DFT results

Crystal & Space group & Case & Theory & Remark & Result & measured \\
\hline
Ba$_2$YInSe$_5$ & Cmc2$_1$, no. 36 & - & vdW-DF3-opt2 & - & formation energy per atom -1.7 eV/atom & - \\
CsCl-type TlCl & - & - & r2SCAN+rVV10 & - & a-axis lattice constant 3.794 Å & a = 3.834 Å (CsCl type, 298 K) \\
tolbachite (CuCl$_2$) & - & - & RPBE & - & calculated energy gap 0.8 eV & - \\
C15 LaRh2 & Fd-3m & - & rVV10 & - & V/N 20 A^3/atom & volume 18.63 Å³/atom (diffraction) \\
CsYTe$_3$O$_8$ & R$\bar{3}$, no. 148 & - & HSE06+D3 & - & formation energy per atom -1.8 eV/atom & - \\
CeOs$_4$P$_{12}$ & Im$\bar{3}$, no. 204 & - & DFT-LDA & - & net magnetization 0.0 μB/atom & - \\
ZnAl2O4 spinel & Fd-3m & - & r2SCAN meta-GGA & - & V/N 9 A^3/atom & volume 9.44 Å³/atom (diffraction) \\
CuBa2TeO6 & #12 & - & vdW-DF2 & it relaxed far from the starting structure; in its own antiferromagnetic order & net magnetization 0.0 μB/atom & - \\
cotunnite (PbCl$_2$) & Pnma, no. 62 & - & RPBE & - & formation energy per atom -1.2 eV/atom & formation enthalpy -359.6 kJ/mol, or -1.242 eV/atom (PbCl2 structure) \\
Ba3Zr2S7 & P42/mnm & - & HSE06+D3 & - & a-axis lattice constant 7.021 Å; c 24.954 Å & a = 7.056, c = 25.371 Å (153 K, diffraction) \\
cubic TaN & - & - & OFR2 & - & V/N 11 A^3/atom & TaN (P6/mmm): volume 11.28 Å³/atom (diffraction) \\
scheelite CaWO$_4$ & - & - & HSE06 hybrid DFT & - & G (polycrystalline average) 35.7 GPa; tensile modulus (isotropic) 92.8 GPa; isotropic Poisson ratio ν 0.300; C11 141 GPa; C12 57.1 GPa; C13 44.9 GPa & shear modulus 37.4 GPa (scheelite, single crystal, 298 K, isotropic average), Young's modulus 96 GPa, Poisson's ratio 0.29, C11 143 GPa (single crystal, 293 K), C12 55.4 GPa (single crystal, 293 K), C13 50.4 GPa (single crystal, 293 K) \\
spinel CdFe$_2$O$_4$ & - & - & r2SCAN meta-GGA & - & local spin moment on Fe 3.91 μ_B & - \\
marcasite RuP$_2$ & - & - & DFT (PBEsol) & - & formation energy per atom -0.7 eV/atom & - \\
Ti$_2$InC & P6$_3$/mmc, no. 194 & - & r2SCAN0 & - & a-axis lattice constant 3.108 Å; c 14.075 Å & a = 3.13, c = 14.06 Å (MAX phase) \\
Ca(OH)$_2$ & P$\bar{3}$m1, no. 164 & - & DFT (PBE) & - & G (polycrystalline average) 17.5 GPa; tensile modulus (isotropic) 43.4 GPa; isotropic Poisson ratio ν 0.238; C11 96.7 GPa; C12 29.2 GPa; C13 5.4 GPa & shear modulus 21.2 GPa (single crystal, Brillouin scattering), Young's modulus 38 GPa, Poisson's ratio 0.23 (single crystal, Brillouin scattering), C11 102 GPa (single crystal, Brillouin scattering), C12 36.18 GPa (portlandite), C13 8.9 GPa (single crystal, Brillouin scattering) \\
Si & - & - & r2SCAN0 & - & static dielectric constant κ 11 & static permittivity 11.9 (DC) \\
Pb$_3$Bi(PO$_4$)$_3$ & Cc, no. 9 & geometry optimized with r2SCAN & HISS & - & calculated minimum direct band gap 5.72 eV & - \\
rutile-type ZnF$_2$ & - & - & optB86b-vdW & - & a-axis lattice constant 4.739 Å; c 3.157 Å & a = 4.72, c = 3.14 Å (rutile) \\
HgCl$_2$ & Pnma, no. 62 & - & rVV10 & - & formation energy per atom -0.7 eV/atom & formation enthalpy -55 kcal/mol (HgCl2 type, 298 K) \\
NaB$_3$O$_5$ & P2$_1$/c, no. 14 & - & r2SCAN+D3 & - & a-axis lattice constant 8.809 Å; unit cell dimension b 11.082 Å; c 12.035 Å; ∠(a, c) 89.89 deg & - \\
ZnCr2Se4 & Fd-3m & - & DFT-LDA & - & local spin moment on Cr 2.59 μ_B & ordered moment 3 μB (for Cr, 4.2 K) \\
BaFeF$_4$ & Cmc2$_1$, no. 36 & - & r2SCAN0 & - & formation energy per atom -3.6 eV/atom & - \\
tetragonal MgF$_2$ & - & - & revPBE+D3 & - & formation energy per atom -3.5 eV/atom & formation enthalpy -268.4 kcal/mol (single crystal, 298.15 K, reaction calorimetry) \\
ZnB12O24H10 & #14 & - & revPBE+D3 & - & a-axis lattice constant 11.580 Å; unit cell dimension b 8.615 Å; c 8.725 Å; ∠(a, c) 102.43 deg & - \\
WCl$_4$ & C2/m, no. 12 & - & vdW-DF2 & - & net magnetization 0.0 μB/atom & - \\
CrP$_4$ & C2/c, no. 15 & - & LAK & - & a-axis lattice constant 5.255 Å; unit cell dimension b 11.001 Å; c 6.244 Å; ∠(a, c) 113.17 deg & a = 5.192, b = 10.761, c = 5.77 Å (powder X-ray diffraction, on the paper's own axes) \\
Na2ZnSn2S6 & Fdd2 & - & vdW-DF2 & - & a-axis lattice constant 13.387 Å; unit cell dimension b 24.502 Å; c 7.417 Å & a = 12.951, b = 23.58, c = 7.285 Å (293 K, diffraction, on the paper's own axes) \\
Heusler Ni$_2$TaAl & - & - & r2SCANh & - & V/N 13 A^3/atom & - \\
modified-fluorite RuO$_2$ & - & - & SCAN & - & B$_0$ 275 GPa & bulk modulus 399 GPa (cubic Pa-3) \\
hcp Co & - & - & revPBE+D3 & - & V/N 10 A^3/atom & volume 11.07 Å³/atom (diffraction) \\
pyrite-type PtAs$_2$ & - & - & DFT (PBE) & - & V/N 19 A^3/atom & volume 17.71 Å³/atom (diffraction) \\